Computed values

Ta4BaS6 (P4/mmm) by SevenNet-0 (machine-learned potential) (remark: without LO-TO splitting) -> highest optical phonon frequency at Γ 308 cm⁻¹
galena (PbS) (Fm-3m) by PET-MAD-S 1.6 (machine-learned potential) (remark: without LO-TO splitting) -> highest optical phonon frequency at Γ 72 cm⁻¹; vs observed: highest zone-centre phonon = 65.04 cm⁻¹ (300 K, zone-centre TO phonon)
C24H15NF6O8S8 (P-1) by r²SCAN+D3(BJ) (remark: doubtful: the cell isn't fully relaxed; without LO-TO splitting) -> highest optical phonon frequency at Γ 3235 cm⁻¹
Cu2NiAl3 (P4mm) by PET-OMat-S (machine-learned potential) (remark: without LO-TO splitting) -> highest optical phonon frequency at Γ 387 cm⁻¹
Ca2GeP2 (Cmc21) by PET-OMat-S (machine-learned potential) (remark: without LO-TO splitting) -> highest optical phonon frequency at Γ 311 cm⁻¹
In3AgAu3Sb2 (I-4m2) by PET-OMAD-S (machine-learned potential) (remark: without LO-TO splitting) -> highest optical phonon frequency at Γ 152 cm⁻¹
HgLiRbSe2 (I-4m2) by LDA (remark: without LO-TO splitting) -> highest optical phonon frequency at Γ 314 cm⁻¹
Sc4CoAu2Ga (R-3m) by PBEsol (remark: without LO-TO splitting) -> highest optical phonon frequency at Γ 244 cm⁻¹
SrHfSb2 (R-3m) by MACE-MPA-0 (machine-learned potential) (remark: without LO-TO splitting) -> highest optical phonon frequency at Γ 134 cm⁻¹
InScLa2N (P4/mmm) by PBEsol (remark: without LO-TO splitting) -> highest optical phonon frequency at Γ 351 cm⁻¹
COS (R3m), at p = 1.5 GPa by optB88-vdW (remark: without LO-TO splitting) -> highest optical phonon frequency at Γ 1948 cm⁻¹; vs observed: COS (R3m): highest zone-centre phonon = 2004 cm⁻¹ (film, 65 K, infrared transmission at normal incidence)
PtNp (Cmcm), biaxially strained by +1% in the (001) plane by PET-OMat-S (machine-learned potential) (remark: without LO-TO splitting) -> highest optical phonon frequency at Γ 120 cm⁻¹
SnInSb (F-43m) by PBEsol (remark: without LO-TO splitting) -> highest optical phonon frequency at Γ 104 cm⁻¹
InGaAs2 (P3m1), on the lattice of InGaP2 by MACE-MPA-0 (machine-learned potential) (remark: without LO-TO splitting) -> highest optical phonon frequency at Γ 277 cm⁻¹
BiCu2Ba2Sb (P-4m2) by PBEsol (remark: without LO-TO splitting) -> highest optical phonon frequency at Γ 128 cm⁻¹
HfTi2Se6 (C2/m) by SevenNet-l3i5 (machine-learned potential) (remark: without LO-TO splitting) -> highest optical phonon frequency at Γ 251 cm⁻¹
C7H11NO4 (P21) by r²SCAN+D3(BJ) (remark: without LO-TO splitting) -> highest optical phonon frequency at Γ 3653 cm⁻¹
C22H24O4 (P-1) by SevenNet-l3i5+D3(BJ) (machine-learned potential) (remark: without LO-TO splitting) -> highest optical phonon frequency at Γ 3205 cm⁻¹
InCd2NaS4 (I-42m) by PET-MAD-S 1.6+D3(BJ) (machine-learned potential) (remark: without LO-TO splitting) -> highest optical phonon frequency at Γ 324 cm⁻¹
MoTiNb2 (P4/mmm) by PET-OMat-S (machine-learned potential) (remark: without LO-TO splitting) -> highest optical phonon frequency at Γ 234 cm⁻¹
Al7N2P2As3 (Cm) by SevenNet-0 (machine-learned potential) (remark: without LO-TO splitting) -> highest optical phonon frequency at Γ 535 cm⁻¹
RuPt2CoFe6 (P4mm) by SevenNet-0 (machine-learned potential) (remark: without LO-TO splitting) -> highest optical phonon frequency at Γ 277 cm⁻¹
C6H16ClIN2Zn (C2/c), at p = 1 GPa by rVV10 (remark: without LO-TO splitting) -> highest optical phonon frequency at Γ 3080 cm⁻¹
Ga4Pb4GeS12 (P-421c), biaxially strained by +2.4% in the (001) plane by PET-OMAD-S (machine-learned potential) (remark: without LO-TO splitting) -> highest optical phonon frequency at Γ 384 cm⁻¹